{"compound": "orthorhombic CHfSiV", "space_group": "Pmn2_1, No. 31", "method": "optB88-vdW", "mean density of states in a window of roughly ±0.2 eV centred on E_F [states/eV per atom]": 0.625}
{"compound": "trigonal IrLiS2", "space_group": "P3m1, No. 156", "method": "HSE", "calculated band gap [eV]": 2.36}
{"compound": "tetragonal GeK2MoN4", "space_group": "I-4, No. 82", "method": "HSE", "ρ_calc [g/cm^3]": 3.788, "average nearest-neighbor distance [Å]": 2.100, "cell length a [Å]": 5.694, "length of lattice vector c [Å]": 8.187, "mean bond length between the K site and its 4 nearest neighbours [Å]": 2.898}
{"compound": "rhombohedral AuGa2La", "space_group": "R-3m, No. 166", "method": "GGA-PBEsol", "mean density of states in a window of roughly ±0.2 eV centred on E_F [states/eV per atom]": 0.486, "mean magnitude of the group velocity on the Fermi surface [10⁵ m/s]": 5.345, "arithmetic mean of the Voigt and Reuss shear moduli [GPa]": 38.74, "Hill-averaged Young's modulus [GPa]": 100.6, "elastic constant C11 [GPa]": 166.8, "elastic constant C12 [GPa]": 70.62}
{"compound": "delafossite CoO2Pt", "system": "(0001)-plane biaxial strain: -1.2%", "method": "HSE", "mean density of states in a window of roughly ±0.2 eV centred on E_F [states/eV per atom]": 0.057, "energy difference ΔE with respect to the unstrained lattice [meV atom⁻¹]": 4.877, "mean in-plane stress σ_∥ (positive = tensile) [GPa]": -6.501}
{"compound": "triclinic Ba4S7SeSi2", "space_group": "P1, No. 1", "method": "HSE", "remark": "doubtful: it includes the strain energy of another functional's geometry", "ΔE_f [eV per atom]": -1.79}
{"compound": "monoclinic YNbO4 (yttrium orthoniobate)", "space_group": "C2/m, No. 12", "method": "HSE", "atomic volume [Å³/atom]": 15.1, "experiment": "YNbO4 (C2/c): volume 12.36 Å³/atom (diffraction)"}
{"compound": "tetragonal Ga2N7Sc2Y3", "space_group": "I4/mmm, No. 139", "method": "GGA-PBEsol", "lowest zone-centre optic mode frequency (negative when imaginary) [cm-1]": -228.0}
{"compound": "monoclinic BaBeO4Si", "space_group": "Cm, No. 8", "method": "r²SCAN", "ΔE_f [eV per atom]": -3.18}
{"compound": "SrCaO2", "space_group": "P4/mmm", "system": "at 4 GPa", "method": "r²SCAN", "calculated band gap [eV]": 3.80}
{"compound": "trigonal Ag2SrTe2", "space_group": "P-3m1, No. 164", "method": "HSE", "m_e* [m_0]": 0.14}
{"compound": "triclinic Cr2MnSe4", "space_group": "P-1, No. 2", "system": "(001) biaxial strain, ε_∥ = -3%, ε_⊥ = 0", "method": "DFT-LDA", "largest on-site spin moment [μB]": 4.032}
{"compound": "trigonal Hf2SSe5Zr", "space_group": "P3m1, No. 156", "method": "rVV10", "atomic volume [Å³/atom]": 25.4}
{"compound": "rhombohedral Ba2CuIr", "space_group": "R3m, No. 160", "method": "GGA-PBEsol", "elastic constant C33 [GPa]": 23.14, "elastic constant C44 [GPa]": 2.50, "ν (Hill average)": 0.327}
{"compound": "orthorhombic CMgScSnTi", "space_group": "Pmmm, No. 47", "method": "PBEsol+DMFT", "max. long-lived d moment (PM state) [μB]": 0.340, "max. d-shell μ_inst [μB]": 1.628, "quasi-particle mass in units of the bare band mass": 1.298}
{"compound": "hexagonal BaPtZn", "space_group": "P6_3/mmc, No. 194", "system": "ε = +2% along [11-20], all other strain components zero", "method": "r²SCAN", "mean density of states in a window of roughly ±0.2 eV centred on E_F [states/eV per atom]": 0.406, "energy difference ΔE with respect to the unstrained lattice [meV atom⁻¹]": 2.965, "σ (uniaxial, tension positive) [GPa]": 1.837}